r²SCAN+SOC gives orthorhombic MoIr5 (Cmmm) (P = 8 GPa) a computed bandgap energy of 0.00 eV. LDA predicts that tetragonal CsMg4SbBi2 (P4/mmm) has an average volume per atom of 31.1 Å³/atom. PBEsol predicts that tetragonal MgSc2Au (P4/mmm) has a product of resistivity and electron mean free path, averaged over directions of 12.40 10⁻¹⁶ Ω m², a (ρλ)_ab of 10.69 10⁻¹⁶ Ω m², a c-axis resistivity–mean free path product of 18.28 10⁻¹⁶ Ω m², a Poisson's ratio (Voigt–Reuss–Hill average) of 0.285, an aggregate compressional wave velocity VP of 4.357 km s⁻¹ and a polycrystalline transverse sound velocity of 2.390 km s⁻¹. HSE06 gives tetragonal Ru3Zn (P4/mmm) (at the lattice parameters of Co3Zn) a DOS near EF (about ±0.2 eV) of 0.755 states/eV per atom and a mean magnitude of the group velocity on the Fermi surface of 5.659 10⁵ m/s. MACE-MPA-0 (machine-learned potential) gives tetragonal CaPd2PAs (I4mm) an isotropic shear modulus μ (Hill approximation) of 24.73 GPa, an aggregate Young's modulus Y (VRH) of 68.09 GPa, a single-crystal elastic constant C11 of 134.6 GPa, a single-crystal elastic constant C12 of 46.12 GPa, a single-crystal elastic constant C13 of 85.05 GPa and a single-crystal elastic constant C33 of 142.2 GPa. MS1 gives tetragonal BeCu2SnTe4 (I-42m) a ΔHf of -0.20 eV/atom. LDA gives RhCu4Al5 (P4/m) a computed bandgap energy of 0.00 eV. LDA gives monoclinic KHI2 (C2/c) a ΔHf of -1.00 eV/atom. r²SCAN+SOC gives AuCuF6 (R-3) an average volume per atom of 14.1 Å³/atom. PBEsol predicts that rhombohedral SrCaO2 (R-3m) has a single-crystal elastic constant C13 of 60.69 GPa, a single-crystal elastic constant C33 of 192.6 GPa, a single-crystal elastic constant C44 of 70.90 GPa, a Poisson's ratio (Voigt–Reuss–Hill average) of 0.234, an aggregate compressional wave velocity VP of 6.627 km s⁻¹ and a polycrystalline transverse sound velocity of 3.906 km s⁻¹. r²SCAN+SOC gives tetragonal ZrCuSi2 (P4/nmm) an average volume per atom of 15.5 Å³/atom. MS-B86bl predicts that tetragonal K2PtCl4 (P4/mmm) has an average volume per atom of 33.0 Å³/atom. In the lab, it shows a volume of 29.23 Å³/atom (diffraction).